At the r2SCAN+SOC level, Nb2TiWO8 (Cm) (+1.5% strain applied along the [001] axis) shows a calculated electronic band gap of 0.0 eV.
At the HSE06+D3(BJ)-ATM level, Al4SnO8 (C2/m) ((001) in-plane biaxial strain of +1.5%) shows a calculated electronic band gap of 5.2 eV.
According to DFT (LDA), NiAl4 (C2/m) (at a pressure of 5 GPa) has a largest Ni–ligand distance in the first coordination shell of 2.721 Å and a volume strain εV of -4.950 %.
At the rev-vdW-DF2 level, CaSnO2 (P4mm) shows a mass per unit volume of 4.521 g cm⁻³, a mean nearest-neighbour (NN) spacing of 2.216 Å, a unit-cell parameter a of 3.971 Å, a lattice parameter c of 4.443 Å and a mean Ca-site bond distance (CN = 4) of 2.263 Å.
According to RPBE, LuTaO4 (I-4m2) (remark: doubtful: it includes the strain energy of another functional's geometry) has a heat of formation of -3.1 eV atom⁻¹.
According to SevenNet-0 (machine-learned potential), Hf3Pd2Si3 (Cmcm) has a heat of formation of -0.9 eV atom⁻¹.
At the PET-OMat-S (machine-learned potential) level, ordered Cd0.25Zn0.75Te (Cm) shows a volume per atom of 31 A^3/atom.
At the DFT-r2SCAN level, cubic perovskite lead metastannate (at a pressure of 4 GPa) shows a volume per atom of 13 A^3/atom. When PbSnO3 (Fd-3m) at ambient pressure is measured, the volume is 15.39 Å³/atom (diffraction).
According to r2SCAN+D3(BJ), ordered InTe0.125S0.375Se0.5 (P3m1) ([1-100] axis strained by +2%, remaining dimensions unchanged) has an energy relative to the unstrained structure of 2.458 meV atom⁻¹ and a uniaxial stress (tension positive) of 1.377 GPa.
According to PET-OMat-S (machine-learned potential), ordered Ba0.5Sr0.5TiO3 (I4mm) ((100) in-plane biaxial strain of +1%) has an energy relative to the unstrained structure of 1.812 meV atom⁻¹ and an avg. in-plane stress (+ = tension) of 2.211 GPa.
According to SevenNet-l3i5 (machine-learned potential), ordered Hf0.25Zr0.25Ti0.5N (Pmmm) ((010) in-plane biaxial strain of +1.6%) has an energy relative to the unstrained structure of 8.978 meV atom⁻¹ and an avg. in-plane stress (+ = tension) of 8.013 GPa.
At the GFN1-xTB (tight binding) level, Mo3ReS8 (Pmm2) (-4.5% (010) biaxial strain, out-of-plane dimension fixed) (remark: doubtful: it relaxed to a cell whose proportions differ from the given one's by over 8%) shows a density of states within about 0.4 eV of the Fermi energy of 0.246 states/eV per atom, an energy relative to the unstrained structure of 43.41 meV atom⁻¹ and an avg. in-plane stress (+ = tension) of -9.111 GPa.
At the PBE0@PBE level, ordered ZnS0.75Se0.25 (P3m1) ((0001) in-plane biaxial strain of -1%) shows a calculated minimum direct band gap of 3.213 eV.
At the PET-OMat-S (machine-learned potential) level, Pt4Au3 (R3m) shows a volume per atom of 17 A^3/atom.
At the DFT (LDA) level, GeSiN2O (Cm) ((001) in-plane biaxial strain of -1.5%) (remark: doubtful) shows a directionally averaged hole effective mass (harmonic mean) of 3.547 m_0.
At the PBE+D3(BJ) level, sodium trisulfide (Cmc2_1) shows a volume per atom of 20 A^3/atom.